Simulation summary

Formula, Symmetry, Case, expt., Method, Remark, Result
ordered Cd0.5Zn0.5Se0.25Te0.75, P-4m2, "bismuth at the tellurium position (Bi_Te) (next to 4 Cd), substituted fraction x = 1/12", -, sX-LDA, doubtful, computed largest energy gap near the Fermi level 0.384 eV; net spin magnetic moment per cell 1 Bohr magnetons
NaLaC2O6, Pmc2_1, "silicon at the carbon position (Si_C) (site 1 of 2), substituted fraction x = 1/8", -, PBEsol, doubtful: the cell isn't fully relaxed, computed largest energy gap near the Fermi level 4.092 eV; computed electronic gap between occupied and empty levels 4.092 eV
InAl5P5Sb, Cm, "arsenic at the phosphorus position (As_P) (site 2 of 5), substituted fraction x = 1/15", -, PBEsol, -, computed largest energy gap near the Fermi level 0.695 eV; computed electronic gap between occupied and empty levels 0.695 eV
calcium dichloride, Pbcn, "scandium at the calcium position (Sc_Ca), substituted fraction x = 1/8", "undoped CaCl2 (Pnnm): band gap 10.5 eV (single crystal, XPS and quantum yield)", r²SCANh, doubtful: the cell isn't fully relaxed, computed largest energy gap near the Fermi level 4.802 eV; computed electronic gap between occupied and empty levels 1.701 eV; net spin magnetic moment per cell 1 Bohr magnetons; maximum spin magnetic moment on a single atom 0.767 Bohr magnetons
Ga6AsSb5, C2, -, -, HSE06, doubtful, computed largest energy gap near the Fermi level 0.815 eV; computed electronic gap between occupied and empty levels 0.815 eV
Sr2Cu2SSeF2, P4mm, "Zn substituting for Cu, 1 in 8", -, HSE06, -, computed largest energy gap near the Fermi level 2.040 eV; computed electronic gap between occupied and empty levels 0.000 eV
ordered In0.5Al1.5NP, Pm, -, -, r2SCAN, -, computed largest energy gap near the Fermi level 0.412 eV; computed electronic gap between occupied and empty levels 0.412 eV
HfBr2I2, P-1, "Cl substituting for I, 1 in 12", -, PBE0, -, computed largest energy gap near the Fermi level 4.079 eV; computed electronic gap between occupied and empty levels 4.079 eV
In4Ga3N7, Cm, "tin at the indium position (Sn_In) (site 3 of 4), substituted fraction x = 1/12", -, HSE06, -, computed largest energy gap near the Fermi level 0.537 eV; computed electronic gap between occupied and empty levels 0.000 eV
BaMgLaRuO6, I-4, "Sr substituting for Ba, 1 in 4", -, HSE06, not the ground state, computed largest energy gap near the Fermi level 2.275 eV; computed electronic gap between occupied and empty levels 2.275 eV; net spin magnetic moment per cell 12 Bohr magnetons; maximum spin magnetic moment on a single atom 1.825 Bohr magnetons
As2Te3, P-1, -, As2Te3 (amorphous): optical gap 0.87 eV, rVV10, -, computed largest energy gap near the Fermi level 0.350 eV; computed electronic gap between occupied and empty levels 0.350 eV
TiSn3S8, P-3m1, "N substituting for S (site 3 of 4), 1 in 24", -, mBEEF, -, computed largest energy gap near the Fermi level 0.837 eV; computed electronic gap between occupied and empty levels 0.837 eV
KLi2SbSe4, I-42m, "bismuth at the selenium position (Bi_Se), substituted fraction x = 1/16", -, HSE06, -, computed largest energy gap near the Fermi level 1.324 eV; computed electronic gap between occupied and empty levels 0.000 eV
cotunnite hafnium(IV) oxide, Pnma, "tin at the hafnium position (Sn_Hf), substituted fraction x = 1/8", HfO2 (phase not stated): band gap 6.0 eV (gate dielectric), HSE06, -, computed largest energy gap near the Fermi level 4.365 eV; computed electronic gap between occupied and empty levels 4.365 eV
AlGeTe3, -, sheet, -, HSE06, -, computed largest energy gap near the Fermi level 1.949 eV; computed electronic gap between occupied and empty levels 1.949 eV
fergusonite yttrium orthoniobate, -, "molybdenum at the yttrium position (Mo_Y), substituted fraction x = 1/4", undoped YNbO4 (C2/c): band gap 4.4 eV (transmittance), r²SCAN0, doubtful, computed largest energy gap near the Fermi level 3.866 eV